First-principles data

- GdIn3 (Pm-3m): BEEF-vdW average volume per atom 26 Å3/atom
- clathrate-I Ba4Cu3Ge20: PBE average volume per atom 23 Å3/atom; vs measured: volume 22.53 Å³/atom (diffraction)
- Bi7O5F11 (C2): r2SCAN+D4 average volume per atom 15 Å3/atom; vs measured: volume 14.85 Å³/atom (293 K, diffraction)
- Pb3BiV3O12 (Cc): optB86b-vdW average volume per atom 16 Å3/atom
- LaIr3 (R-3m): vdW-DF-cx average volume per atom 18 Å3/atom
- SmPd2Al3 (P6/mmm): SCAN average volume per atom 18 Å3/atom; vs measured: volume 17.76 Å³/atom (diffraction)
- orthorhombic CsPbBr3 (Pnma): vdW-DF2 (remark: it relaxed far from the starting structure) average volume per atom 43 Å3/atom; vs measured: volume 39.66 Å³/atom (293 K, diffraction)
- ErAu (Pm-3m): SCAN average volume per atom 21 Å3/atom; vs measured: volume 22.08 Å³/atom (diffraction)